{"formula": "cubic ZnTe", "case": "at p = 0.5 GPa", "xc": "DFT (PBEsol)", "length of lattice vector a [Å]": 6.047, "volumetric mass density [g/cm^3]": 5.797, "mean NN distance [Å]": 2.618, "distance from zinc to the closest atom in its first coordination shell [Å]": 2.618, "distance from Zn to its farthest first-shell neighbor [Å]": 2.618, "ΔV/V_0 [%]": -0.868, "measured": "ZnTe (F-43m) at ambient pressure: a = 6.089 Å (diffraction); ZnTe (zincblende, F-43m) at ambient pressure: density = 5.64 g/cm³"}
{"formula": "B1 CaTe", "xc": "DFT (PBEsol)", "length of lattice vector a [Å]": 6.292, "volumetric mass density [g/cm^3]": 4.471, "mean NN distance [Å]": 3.146, "avg. distance from Te to its 6 NNs [Å]": 3.146, "measured": "a = 6.345 Å (rocksalt), density = 4.33 g/cm³ (B1)"}